First-principles data

lithium niobium chloride (LiNbCl6) [R-3], uniaxial strain ∥ [0001]: -2.4%, transverse dimensions constant; vdW-DF; hole mass (harmonic mean over directions): 1.280 m_e; energy relative to the unstrained cell: 1.853 meV/atom; uniaxial stress, positive in tension: -1.024 GPa
SrSnPb2 [P4/mmm], at 0.5 GPa; r²SCAN; volume: 30.1 Å³ per atom
gallium aluminum oxide (GaAlO3) [R3m], biaxially strained by -2% in the (0001) plane; PBEsol; volume: 9.4 Å³ per atom
cubic SrSnO3 [Pm-3m]; r²SCAN; volume: 13.4 Å³ per atom; vs expt.: SrSnO3 (Pnma): volume 13.13 Å³/atom (diffraction)
4H-SiC, biaxially strained by +1.5% in the (0001) plane; PBEsol; theoretical band gap: 2.06 eV; vs expt.: unstrained SiC (4H, P63mc): band gap 3.26 eV (below 5 K)
strontium calcium tantalum oxide (Sr2CaTa3O9) [Cmmm]; MACE-MPA-0 (machine-learned potential); volume: 13.3 Å³ per atom
In4N3Cl3, sheet; PBEsol (remark: doubtful); ionization energy: 5.55 eV
wurtzite ZnSe [P6_3mc]; HSE06@PBE; theoretical band gap: 2.40 eV; vs expt.: band gap 2.8 eV (wurtzite, 0 K, direct)
YH2F [P4/mmm]; PBEsol; shear modulus (Hill average): 20.09 GPa; Young's modulus (Hill average): 52.82 GPa; elastic constant C11: 99.73 GPa; elastic constant C12: 3.62 GPa; elastic constant C13: 6.33 GPa
FeMn2CSn [P4/mmm], +1.5% uniaxial strain along [100]; PBEsol; magnetic moment: 0.77 μB per atom
ordered Sc0.5In0.5N [R-3m]; rev-vdW-DF2; formation energy: -0.95 eV per atom
lead tin selenide (Pb6SnSe7) [I4/mmm], -2% [001] uniaxial strain; GFN1-xTB (tight binding); energy relative to the unstrained cell: 9.668 meV/atom; uniaxial stress, positive in tension: -6.304 GPa
gallium aluminum nitride (Ga2AlN3) [P3m1], biaxially strained by +1.5% in the (0001) plane; PBE; hole mass (harmonic mean over directions): 0.524 m_e; energy relative to the unstrained cell: 6.480 meV/atom; mean in-plane stress, positive in tension: 5.966 GPa
lanthanum scandium oxide (LaScO3) [P3m1]; PBE; static dielectric constant: 25.7; vs expt.: LaScO3 (Pnma): static permittivity 30 (298 K)
tungsten molybdenum nitride (WMoN) [P2/m], [010]–[100] shear strain: +3%; RPBE; theoretical band gap: 0.00 eV
palladium aluminum germanide (Pd4Al3Ge) [R3]; SCAN; theoretical band gap: 0.00 eV